Simulation summary

LDA predicts that Ti8C2SeS [C222, orthorhombic] has a N(E) within ~0.4 eV of E_F of 0.743 states/eV per atom and an excess enthalpy over a mechanical mixture of I-4m2 Ti4CS and I-4m2 Ti4CSe of -2.031 meV atom⁻¹.
PBE gives the (100) surface of YZnAsO [P4/nmm] (5.9 Å film) an electron affinity (EA) of 3.15 eV.
PBE+D3(BJ) predicts that a free-standing 2D crystal of tetradymite-type Sb2SeTe2 (3 layers) (remark: doubtful: the gap is so narrow that the bands may be inverted) has an effective mass of electrons of 0.09 m0.
HSE06@PBE gives an InGa2As3(010) slab [Imm2, orthorhombic] (18.3 Å film) an ionization potential (IP) of 5.20 eV.
revPBE predicts that the (11-20) surface of ScInAlN3 [P3m1] (7.8 Å film) has a calculated E_g^dir of 0.392 eV.
PBE+D3(BJ) predicts that a neutral Sn-on-Ge antisite in Sn2CGe [R3m, rhombohedral] (28-atom cell) has a N(E) within ~0.4 eV of E_F of 0.225 states/eV per atom.
HSE06@PBE predicts that InTe [P63/mmc, hexagonal] has a calculated energy gap of 0.71 eV. When InTe (P63/mmc) is measured, the band gap is 1.8 eV (film, 2 layers, scanning tunnelling spectroscopy).
PBEsol gives a chalcopyrite ZnSnP2(110) slab [I-42d, tetragonal] (8.0 Å film) a γ_surf of 0.79 J/m².
PBE predicts that a tetragonal WSi2(001) slab (7.8 Å film) has a work function φ of 4.54 eV. When WSi2 (I4/mmm) is measured, the work function is 4.62 eV.
PBEsol predicts that WPO5 [P4/nmm, tetragonal] has a V/N of 11.5 Å3/atom. When WPO5 (Pna21) is measured, the volume is 13.67 Å³/atom (diffraction).
HSE06@PBE predicts that a CsKBr2(11-20) slab [R-3m, rhombohedral] (5.0 Å film) has an electron affinity (EA) of 1.38 eV.
PBEsol predicts that a neutral O vacancy (next to 3 Cd and 3 Zn) in MgCdZnO3 [P3m1] (24-atom cell, from the pure elements) has a formation energy E_f of 3.30 eV.
SevenNet-l3i5 (machine-learned potential) gives a neutral Se vacancy (site 2 of 3) in Pt2SSe3 [P-3m1] (36-atom cell, from the pure elements) (remark: doubtful: it includes the strain energy of another functional's geometry) a formation energy E_f of 0.83 eV.
PBE predicts that a sheet of GaSe has an ionization potential (IP) of 5.82 eV.
PBEsol gives a (001) film of Co2GaAs (about 9 Å thick (on the ordered crystal's own axes), with Ni for the outermost Co) a N(E) within ~0.2 eV of E_F of 0.737 states/eV per atom.
LDA gives a MgCdZnTe3(10-10) slab [P63mc, hexagonal] (3.9 Å film) an ionization potential (IP) of 5.55 eV.